Experimentally, Ag3Sb (Pmmn) has a formation enthalpy of -0.5199 kJ/mol (powder). When orthorhombic Ag3Sb (space group Pmmn, no. 59) is calculated with DFT-r2SCAN, the E_form is 0.04 eV per atom.
We ran r2SCAN+U on FeGaO3 (space group R-3) and found that its E_form is -1.90 eV per atom.
We ran DFT-r2SCAN on cubic Al2Co (space group Fd-3m, no. 227) and found that its E_form is -0.39 eV per atom.
Experimentally, MnFe2O4 (Fd-3m) has a formation enthalpy of -1229 kJ/mol (298 K). When orthorhombic manganese ferrite (MnFe2O4) (space group Imma, no. 74) is calculated with r2SCAN+U, the E_form is -1.80 eV per atom.
Experiment gives MgV2O6 (C2/m) a formation enthalpy of -2208.3 kJ/mol (298 K). We ran r2SCAN+U on triclinic magnesium metavanadate (MgV2O6) (space group P-1, no. 2) and found that its E_form is -2.53 eV per atom.
When hexagonal Ca5P3F (space group P63/mcm, no. 193) is calculated with r2SCAN+rVV10, the E_form is -1.85 eV per atom.
We ran vdW-DF-cx on Y3IrO (space group Cmcm) and found that its E_form is -1.63 eV per atom.
When Ba3Sc4O9 (space group R-3) is calculated with DFT-r2SCAN, the E_form is -3.52 eV per atom.
We ran r2SCANh on Cu2CdSiS4 (space group Pmn21) and found that its E_form is -0.69 eV per atom.
We ran r2SCAN+rVV10 on monoclinic Ga2InTe3 (space group C2/m, no. 12) and found that its E_form is -0.30 eV per atom.
When tetragonal Ag2BaTlTe4 (space group I4mm, no. 107) is calculated with r2SCAN+rVV10, the E_form is -0.66 eV per atom.
We ran DFT-r2SCAN on orthorhombic HgCu2SiS4 (space group Pmn21, no. 31) and found that its E_form is -0.49 eV per atom.
We ran B3LYP on chalcopyrite silver aluminum sulfide (space group I-42d, no. 122) and found that its E_form is -1.04 eV per atom.
We ran DFT-r2SCAN on hexagonal AlCr3C2 (space group P-6m2, no. 187) (non-spin-polarized) and found that its E_form is 0.07 eV per atom.
When In4SbS8 (space group Cm) is calculated with DFT-r2SCAN, the E_form is -0.55 eV per atom.
We ran r2SCAN+rVV10 on monoclinic YPb2SbO6 (space group C2/c, no. 15) and found that its E_form is -2.13 eV per atom.
When cubic Sn12Au4La (space group Im-3, no. 204) is calculated with DFT-r2SCAN, the E_form is -0.21 eV per atom.
We ran DFT-r2SCAN on orthorhombic manganese orthogermanate (Mn2GeO4) (space group Imma, no. 74) and found that its E_form is -1.91 eV per atom.
We ran r2SCAN+U on trigonal VMg2O3 (space group P-3m1, no. 164) and found that its E_form is -2.74 eV per atom.
We ran DFT-HSE06 on K2Te (space group Fm-3m) and found that its E_form is -1.15 eV per atom.
We ran r2SCAN+rVV10 on monoclinic AgGeSiP3 (space group Cc, no. 9) and found that its E_form is -0.07 eV per atom.
We ran DFT-r2SCAN on hexagonal ZnSc6Te2 (space group P-62m, no. 189) and found that its E_form is -0.70 eV per atom.
We ran DFT-r2SCAN on Ra8In8O19 (space group Cm) and found that its E_form is -2.18 eV per atom.
When tetragonal ordered Mg0.25Hg0.25Zn0.5S (space group I-4, no. 82) is calculated with r2SCANh, the E_form is -0.98 eV per atom.
We ran DFT-r2SCAN on cubic Tc2WZr (space group Fm-3m, no. 225) and found that its E_form is -0.31 eV per atom.
We ran DFT-HSE06 on orthorhombic AlTm2S (space group Cmcm, no. 63) and found that its E_form is -1.29 eV per atom.
When monoclinic Li2SiSe3 (space group Cc, no. 9) is calculated with r2SCAN+rVV10, the E_form is -0.99 eV per atom.
When tetradymite-type Sb2Te2Se (space group R-3m) is calculated with vdW-DF-cx, the E_form is -0.18 eV per atom.
We ran DFT-r2SCAN on tetragonal Ru3Ta2Y (space group P4/mmm, no. 123) and found that its E_form is -0.46 eV per atom.
When SrInBi (space group P4/nmm) is calculated with r2SCAN+rVV10, the E_form is -0.59 eV per atom.
When ScHf2N3 (space group P-3m1) is calculated with DFT-r2SCAN, the E_form is -2.04 eV per atom.
When monoclinic MoNb15O40F (space group C2, no. 5) is calculated with DFT-r2SCAN, the E_form is -2.84 eV per atom.